First-principles data

Task: estimate the HSE06+D3 result for perovskite KTaO3.
Answer: formation energy -2.8 eV per atom
Experiment gives it a formation enthalpy of -1408 kJ/mol (perovskite, powder, calorimetry).

Q: What does DFT-r2SCAN give for V2OsSi (F-43m, No. 216)?
A: The formation energy is -0.5 eV per atom.

Q: What does r²SCAN+rVV10 give for TlNbOF4 (Pmna)?
A: The formation energy is -3.0 eV per atom.

Q: What does DFT-PBEsol give for VP4 (C2/c, No. 15)?
A: The formation energy is -0.4 eV per atom.